Simulation summary

| formula | symmetry | case | method | remark | calculated VBM–CBM gap [eV] | experiment |
|---|---|---|---|---|---|---|
| cubic GaRh₇ | Fm-3m, No. 225 | - | r2SCAN+rVV10+SOC | - | 0.00 | - |
| K2Ag2ThS4 | C2/m | -0.8% uniaxial strain along [100] | HSE06 | - | 2.45 | - |
| AlTaO4 | F-43m | on the lattice of AlVO4 | QSGW | - | 8.98 | - |
| SeOF2 | P1 | - | LMBJ | - | 5.01 | - |
| Au3AsSe4 | P-43m | on the lattice of Ag3AsSe4 | HSE06 | - | 0.00 | - |
| tetragonal CuBa₄LiC₂O₁₀ | I-42m, No. 121 | - | M06-2X | - | 6.17 | - |
| rhombohedral AlInO₃ | R3m, No. 160 | P = 6 GPa | TASK | - | 4.14 | - |
| orthorhombic ZnNiPtHf | Imm2, No. 44 | - | PBEsol | - | 0.00 | - |
| orthorhombic Cd₂SO | Pmc2₁, No. 26 | - | HSE06 | - | 1.39 | - |
| cubic perovskite HgCsF₃ | Pm-3m, No. 221 | (111) plane strained biaxially by -3.6%, remaining dimensions unchanged | HSE06@PBE | - | 2.52 | - |
| NbAlW10 | P-1 | - | HSE06 | - | 0.00 | - |
| trigonal SrLi₂S₂ | P-3m1, No. 164 | keeping the Li₂SrSe₂ lattice | evGW0@PBEsol | - | 4.92 | - |
| hexagonal diamond Si | P6₃/mmc, No. 194 | +2% (11-20) biaxial strain | PBEsol | - | 0.17 | unstrained Si (4-layer polytype, P63/mmc): band gap = 1.2 eV (optical transmission) |
| trigonal TlAgGeF₆ | P312, No. 149 | -4.5% (0001) biaxial strain | LMBJ | - | 4.94 | - |
| β-Ga₂O₃ | C2/m, No. 12 | -3% (001) biaxial strain | HSEsol | - | 4.24 | unstrained Ga2O3 (β, C2/m): band gap = 4.8 eV (298 K) |
| tetragonal CdPt₂Mg | I4/mmm, No. 139 | - | HSE06 | - | 0.00 | - |
| 1T-VS2 | P-3m1 | +3.38% shear strain between [11-20] and [0001] | PBEsol+SOC | - | 0.00 | - |
| tetragonal Pb₄S₂SeTe | P4mm, No. 99 | +3% uniaxial deformation along [100] | HISS+SOC | doubtful: the gap is so narrow that the bands may be crossed or inverted | 0.03 | - |
| Rb2SrSe2O8 | R-3m | - | r2SCAN0+SOC | - | 7.56 | - |
| La2Au3Zn | Pmm2 | - | r2SCAN | - | 0.00 | - |
| HfSnGe2O8 | P2/m | - | HSE06 | - | 3.26 | - |
| cubic Al₂CuIr | Fm-3m, No. 225 | - | PBEsol+SOC | - | 0.00 | - |
| cubic Zr₃Ge | Pm-3m, No. 221 | keeping the Ti₃Ge lattice | r2SCAN+rVV10 | - | 0.00 | unstrained Zr3Ge (tP32 (Ti3P), P42/n): band gap = 0 eV (a metal, no gap) |
| tetragonal Ca₄MgO₅ | I4/m, No. 87 | - | r2SCAN | - | 4.57 | - |
| zinc-blende MgSe | F-43m, No. 216 | - | HSE06 | - | 3.64 | band gap = 4.05 eV (zinc blende, 300 K) |
| monoclinic MoW₂S₅Te | Cm, No. 8 | - | r2SCAN+D3(BJ) | - | 1.14 | - |
| chalcopyrite AgInSe2 | I-42d | +1% biaxial strain in the (110) plane | LAK | - | 0.76 | unstrained AgInSe2 (chalcopyrite, I-42d): band gap = 1.2 eV (direct) |
| tetragonal AgZn₃Ca₈ | P422, No. 89 | - | rev-vdW-DF2 | - | 0.00 | - |
| SrGaSi | I41md | - | LDA | - | 0.00 | - |
| trigonal Y₃PS₂ | P-3m1, No. 164 | - | PBEsol | - | 0.00 | - |
| orthorhombic Al₂FeY | Cmcm, No. 63 | - | HSE12s | doubtful: the cell isn't fully relaxed | 0.00 | - |
| hexagonal LaSc | P-6m2, No. 187 | - | LDA | - | 0.00 | - |